Computed values

- Zr3NbC4 (R-3m): PBE lattice constant a 3.286 Å, lattice constant c 32.24 Å, density 6.849 g/cm³, mean distance to the nearest neighbour 2.312 Å, shortest distance from C to its first shell of neighbours 2.275 Å, longest distance from C to its first shell of neighbours 2.353 Å
- RuH3 (#167): PBE lattice constant a 4.360 Å, lattice constant c 9.445 Å, density 6.669 g/cm³, mean distance to the nearest neighbour 1.744 Å, shortest distance from Ru to its first shell of neighbours 1.744 Å, longest distance from Ru to its first shell of neighbours 1.744 Å
- NaLa4VO8 (#65): PBE+U lattice constant a 5.654 Å, lattice constant b 12.48 Å, lattice constant c 5.717 Å
- FeAl2B6 (#166): PBE lattice constant a 5.159 Å, lattice constant c 9.609 Å, density 3.929 g/cm³, mean distance to the nearest neighbour 1.918 Å
- MoAsI (#62): PBE+D3(BJ) lattice constant a 6.318 Å, lattice constant b 3.420 Å, lattice constant c 12.36 Å, density 7.407 g/cm³, mean distance to the nearest neighbour 2.623 Å, shortest distance from Mo to its first shell of neighbours 2.577 Å
- CrF3 (chromic fluoride) (#167), biaxially strained by +3.6% in the (0001) plane: PBEsol lattice constant a 5.112 Å, lattice constant c 12.91 Å, density 3.717 g/cm³, mean distance to the nearest neighbour 1.909 Å, shortest distance from F to its first shell of neighbours 1.909 Å, longest distance from F to its first shell of neighbours 1.909 Å; vs lab value: unstrained CrF3 (R-3c): a = 4.986, c = 13.214 Å (time-of-flight neutron powder diffraction), density = 3.78 g/cm³ (specific gravity, anhydrous)
- RbKMnF4 (P4/mmm): PBE+U lattice constant a 4.275 Å, lattice constant c 13.78 Å
- La3Ru8B6 (#69): r2SCAN lattice constant a 5.560 Å, lattice constant b 9.784 Å, lattice constant c 17.56 Å, density 8.971 g/cm³, mean distance to the nearest neighbour 2.332 Å, shortest distance from La to its first shell of neighbours 3.054 Å; vs lab value: a = 5.568, b = 9.811, c = 17.518 Å (Ca3Rh8B6-type orthorhombic, powder XRD, on the paper's own axes)
- Ni2CuSn (F-43m): r2SCAN lattice constant a 5.933 Å, density 9.531 g/cm³, mean distance to the nearest neighbour 2.569 Å
- W3MoCrN5 (#156), +0.5% uniaxial deformation along [0001]: PBEsol lattice constant a 2.819 Å, lattice constant c 14.09 Å, density 13.18 g/cm³, mean distance to the nearest neighbour 2.136 Å, shortest distance from W to its first shell of neighbours 2.133 Å, longest distance from W to its first shell of neighbours 2.203 Å
- SbVC2 (#186): r2SCAN lattice constant a 3.333 Å, lattice constant c 11.56 Å, density 5.877 g/cm³, mean distance to the nearest neighbour 2.036 Å
- ordered Sn0.2Si0.8C (#160): LDA lattice constant a 3.160 Å, lattice constant c 38.99 Å, density 4.300 g/cm³, mean distance to the nearest neighbour 1.892 Å, shortest distance from C to its first shell of neighbours 1.835 Å, longest distance from C to its first shell of neighbours 2.041 Å
- ordered Ta2.5Nb2.5Si3 (#82), biaxially strained by +2.4% in the (001) plane: PBE lattice constant a 6.734 Å, lattice constant c 11.72 Å, density 9.607 g/cm³, mean distance to the nearest neighbour 2.605 Å, shortest distance from Nb to its first shell of neighbours 2.608 Å, longest distance from Nb to its first shell of neighbours 3.275 Å
- CrFe12Si3 (#221): PBE lattice constant a 5.613 Å
- Ta3NbTi2C6 (#6), biaxially strained by +2.25% in the (001) plane: PBE lattice constant a 5.551 Å, lattice constant b 3.211 Å, lattice constant c 7.576 Å, density 9.881 g/cm³, mean distance to the nearest neighbour 2.214 Å, shortest distance from Nb to its first shell of neighbours 2.213 Å
- Fe3Co2Ni (#65): PBEsol lattice constant a 3.795 Å, lattice constant b 11.40 Å, lattice constant c 3.035 Å, density 8.707 g/cm³, mean distance to the nearest neighbour 2.420 Å, shortest distance from Fe to its first shell of neighbours 2.410 Å